DFT results

Compound; Space group; Method; Incompressibility [GPa]; measured
zincblende scandium mononitride; -; WC; 149; ScN (Fm-3m): bulk modulus = 221 GPa (powder, synchrotron XRD in a diamond anvil cell to 53.9 GPa)
wurtzite SiGe; -; GFN1-xTB (tight binding); 76; -
OsRu3As8; C2/m; PBEsol; 172; -
C40 vanadium disilicide; -; r2SCAN; 189; bulk modulus = 167.2 GPa (single crystal, Hill average of measured single-crystal elastic constants)
Na2TaNbO6; Fm-3m; MACE-MPA-0 (machine-learned potential); 183; -
B1 zirconium mononitride; -; PBE; 250; bulk modulus = 248 GPa
SrSe2; I4/mcm; SevenNet-0 (machine-learned potential); 38; -
RbKCa2F6; Fm-3m; PBE; 48; -